Simulation summary

Crystal	Symmetry	Case	Theory	Remark	Result	expt.
orthorhombic intermetallic Ca2ZnNi2	Immm, orthorhombic	cell parameters taken from Ca2MgNi2	LDA	-	DOS within ~0.2 eV of EF 0.503 states/eV per atom	-
tetragonal zinc scandium indium nitride ZnSc2InN	P4/mmm, tetragonal	-	r2SCAN	-	DOS within ~0.2 eV of EF 0.307 states/eV per atom; free-carrier plasma energy in the ab plane 3.101 eV; direction-averaged resistivity scaling figure of merit (ρ0λ) 28.21 10⁻¹⁶ Ω m²; in-plane ρλ product 26.11 10⁻¹⁶ Ω m²	-
tetragonal titanium niobium molybdenum silicide TiNbMoSi	P4mm, tetragonal	-	MS0	-	DOS within ~0.2 eV of EF 0.756 states/eV per atom; average vF 3.352 10⁵ m/s	-
rhombohedral intermetallic IrPd	R-3m, rhombohedral	-	r2SCAN	-	DOS within ~0.2 eV of EF 1.227 states/eV per atom; average vF 4.754 10⁵ m/s; polarization-averaged intraband plasma energy 8.004 eV; free-carrier plasma energy in the ab plane 7.935 eV; intraband plasma energy for polarisation parallel to the c axis 8.141 eV; direction-averaged resistivity scaling figure of merit (ρ0λ) 4.704 10⁻¹⁶ Ω m²	-
tetragonal yttrium rhodium platinum boride YRh2PtB	P4/mmm, tetragonal	cell parameters taken from LaRh2PtB	SCAN	-	DOS within ~0.2 eV of EF 0.064 states/eV per atom	-
Zr2VB4	Immm	-	optB88-vdW	-	DOS within ~0.2 eV of EF 0.452 states/eV per atom	-
tetragonal silver zinc lead telluride Ag2ZnPbTe4	I-42m, tetragonal	-	r2SCAN	-	DOS within ~0.2 eV of EF 0.308 states/eV per atom	-
rhombohedral intermetallic Y2PtAl3	R-3m, rhombohedral	-	MS2	-	DOS within ~0.2 eV of EF 0.575 states/eV per atom	-
TiNiSi	P63mc	-	SOGGA	-	DOS within ~0.2 eV of EF 0.324 states/eV per atom	-
AuCu I	-	-	PBEsol	-	DOS within ~0.2 eV of EF 0.280 states/eV per atom	-
ZrTaSi	P-62m	on the lattice of ZrMoSi	PBEsol	-	DOS within ~0.2 eV of EF 0.942 states/eV per atom	-
rhombohedral Sn2GeSi2	R-3m, rhombohedral	-	mBEEF	-	DOS within ~0.2 eV of EF 0.079 states/eV per atom	-
trigonal ZrNb2Si2C5	P3m1, trigonal	-	LDA	-	DOS within ~0.2 eV of EF 0.344 states/eV per atom	-
B20 manganese monogermanide	-	pressure: 15 GPa	HSE06	-	DOS within ~0.2 eV of EF 0.405 states/eV per atom; spin polarization around the Fermi energy -58.66 %; maximum site-projected spin moment 3.394 Bohr magnetons	MnGe (B20 cubic, P213) at ambient pressure: ordered moment 1.83 μB (for Mn, 10 K, neutron powder diffraction)
tetragonal intermetallic PtCu2In	P4/mmm, tetragonal	-	HSE06	-	DOS within ~0.2 eV of EF 0.297 states/eV per atom; average vF 9.110 10⁵ m/s	-
hexagonal intermetallic NiSn	P6_3/mmc, hexagonal	-	HSE06	-	DOS within ~0.2 eV of EF 0.391 states/eV per atom; average vF 9.514 10⁵ m/s	-
WIr2Si2	P-3m1	-	r2SCAN	-	DOS within ~0.2 eV of EF 0.618 states/eV per atom; polarization-averaged intraband plasma energy 5.705 eV; free-carrier plasma energy in the ab plane 5.639 eV; intraband plasma energy for polarisation parallel to the c axis 5.834 eV; direction-averaged resistivity scaling figure of merit (ρ0λ) 9.543 10⁻¹⁶ Ω m²; in-plane ρλ product 9.817 10⁻¹⁶ Ω m²	-
hexagonal intermetallic BaNiZn	P-6m2, hexagonal	-	SG4	-	DOS within ~0.2 eV of EF 0.507 states/eV per atom; average vF 4.426 10⁵ m/s; polarization-averaged intraband plasma energy 3.664 eV; free-carrier plasma energy in the ab plane 3.836 eV; intraband plasma energy for polarisation parallel to the c axis 3.295 eV; direction-averaged resistivity scaling figure of merit (ρ0λ) 19.43 10⁻¹⁶ Ω m²	-
SrCuGe3	I4mm	on the lattice of SrPtGe3	r2SCAN	-	DOS within ~0.2 eV of EF 0.227 states/eV per atom	-
Zn3SnSeTe3	P4/mmm	-	HSE06	-	DOS within ~0.2 eV of EF 0.187 states/eV per atom	-
trigonal V2CN	P3m1, trigonal	cell parameters taken from Ta2CN	r2SCAN	-	DOS within ~0.2 eV of EF 0.693 states/eV per atom; average vF 1.479 10⁵ m/s; spin polarization around the Fermi energy 99.88 %; maximum site-projected spin moment 1.701 Bohr magnetons	-
trigonal V2SiMoC4	P3m1, trigonal	-1.5% equibiaxial strain in (0001), other strain components zero	PBEsol	-	DOS within ~0.2 eV of EF 0.497 states/eV per atom; energy relative to the unstrained structure 7.349 meV/atom; mean in-plane normal stress in the tension-positive convention -7.159 GPa	-
trigonal titanium zirconium tantalum selenide TiZrTaSe6	P3m1, trigonal	+1.5% biaxial strain parallel to (0001)	rVV10	-	DOS within ~0.2 eV of EF 0.444 states/eV per atom; energy relative to the unstrained structure 4.049 meV/atom; mean in-plane normal stress in the tension-positive convention 1.736 GPa	-
tetragonal intermetallic Nb2Zn	I4/mmm, tetragonal	-	MS2	-	DOS within ~0.2 eV of EF 0.845 states/eV per atom; average vF 2.923 10⁵ m/s	-
ErPtBi	F-43m	+2% biaxial strain in the (001) plane	r2SCAN	doubtful: the differences between the cells may be largely numerical noise or rounding	DOS within ~0.2 eV of EF 2.450 states/eV per atom; average vF 0.375 10⁵ m/s; spin polarization around the Fermi energy -96.27 %	-
BaCaAg2Sn2	Imm2	-2.25% biaxial strain in the (100) plane, other dimensions held	HSE06	-	DOS within ~0.2 eV of EF 0.223 states/eV per atom; energy relative to the unstrained structure 9.011 meV/atom; mean in-plane normal stress in the tension-positive convention -2.432 GPa	-
hexagonal Ti4InC2Se	P-6m2, hexagonal	-	AM05	-	DOS within ~0.2 eV of EF 0.269 states/eV per atom	-
tetragonal intermetallic Co2Ni3Ag	P4/mmm, tetragonal	-1.5% biaxial strain parallel to (001)	LDA	-	DOS within ~0.2 eV of EF 1.008 states/eV per atom; spin polarization around the Fermi energy -71.44 %; maximum site-projected spin moment 1.786 Bohr magnetons	-
tetragonal intermetallic Mg2La2Pd	I4/mmm, tetragonal	+3% biaxial strain parallel to (001)	HSEsol	doubtful	DOS within ~0.2 eV of EF 0.620 states/eV per atom	-
orthorhombic lutetium ruthenium phosphide Lu2RuP	Amm2, orthorhombic	cell parameters taken from La2RuP	BEEF-vdW	-	DOS within ~0.2 eV of EF 0.635 states/eV per atom; average vF 3.086 10⁵ m/s	-
TiIrRhPb	I-4m2	-	HSE12	-	DOS within ~0.2 eV of EF 0.069 states/eV per atom	-
Mn3Si	Pm-3n	-	WC	-	DOS within ~0.2 eV of EF 1.396 states/eV per atom; spin polarization around the Fermi energy 28.54 %; maximum site-projected spin moment 0.478 Bohr magnetons	Mn3Si (Heusler type, Fm-3m): ordered moment 0.2 μB (for Mn, Mn II site, approximate)